Computed values

According to PBE0@PBE, MgZn2O3 [Cm] has a calculated minimum direct band gap of 3.876 eV. In experiments on MgZn2O3 (alloy, P63mc), the band gap is 3.99 eV (film, optical transmission).

At the MACE-MPA-0 (machine-learned potential) level, orthorhombic SnSi<sub>2</sub>O<sub>6</sub> [C222, orthorhombic] (uniaxial strain ε = +1.2% along [010]) shows a strain-induced change in total energy of 0.421 meV/atom and an axial stress under uniaxial loading (tensile positive) of 0.701 GPa.